tetragonal protactinium carbide PaC2 in I4/mmm, tetragonal, (001) facet, slab thickness = 12.2 Å
functional: LDA
DOS near E_F (about ±0.2 eV): 0.963 states/eV per atom

rhombohedral Sb in R-3m, rhombohedral, (11-20) facet, slab thickness = 4.4 Å
functional: optB88-vdW
DOS near E_F (about ±0.2 eV): 0.298 states/eV per atom

RuMnO4 in Cmmm, (010) surface, 6.4 Å film
functional: GGA-PBE
remark: doubtful
DOS near E_F (about ±0.2 eV): 0.455 states/eV per atom
spin polarisation near the Fermi level: 37.89 %
maximum local spin moment: 3.034 μ_B

Hf2CN in P-3m1, (10-10) surface, 11.0 Å film
functional: GGA-PBE
DOS near E_F (about ±0.2 eV): 0.493 states/eV per atom

tetragonal intermetallic ScHfRu2 in P4/mmm, tetragonal
functional: GGA-PBEsol
DOS near E_F (about ±0.2 eV): 0.468 states/eV per atom
mean Fermi velocity ⟨v_F⟩: 5.967 10⁵ m/s

Au2Cu3 in C2/m, (001) surface, 16.7 Å film
functional: GGA-PBEsol
DOS near E_F (about ±0.2 eV): 0.304 states/eV per atom

gamma′-Co3Ta, (111) facet, slab thickness = 8.3 Å
functional: GGA-PBEsol
DOS near E_F (about ±0.2 eV): 1.600 states/eV per atom

FeB-type SiTi in Pnma, orthorhombic, (001) facet, slab thickness = 9.9 Å
functional: r²SCAN
DOS near E_F (about ±0.2 eV): 0.773 states/eV per atom

L10 FeNi, (110) facet, slab thickness = 14.0 Å
functional: GGA-PBEsol
DOS near E_F (about ±0.2 eV): 0.801 states/eV per atom
spin polarisation near the Fermi level: -53.09 %
maximum local spin moment: 2.909 μ_B

beta-Co
functional: LDA
DOS near E_F (about ±0.2 eV): 1.227 states/eV per atom
mean Fermi velocity ⟨v_F⟩: 3.546 10⁵ m/s
spin polarisation near the Fermi level: -64.74 %
maximum local spin moment: 1.574 μ_B
experiment: Co (cubic close-packed (fcc), nanocrystalline, Fm-3m): ordered moment = 1.8 μB (film, 21.6 nm, for Co, 300 K, SQUID magnetometry)

orthorhombic intermetallic NiCuZn2 in Pmmm, orthorhombic, (110) facet, slab thickness = 4.2 Å
functional: vdW-DF-C09
remark: doubtful
DOS near E_F (about ±0.2 eV): 0.550 states/eV per atom

tetragonal tin copper sulfide SnCuS2 in P4mm, tetragonal, 2D sheet, 1-layer slab
functional: LDA
remark: doubtful
DOS near E_F (about ±0.2 eV): 0.276 states/eV per atom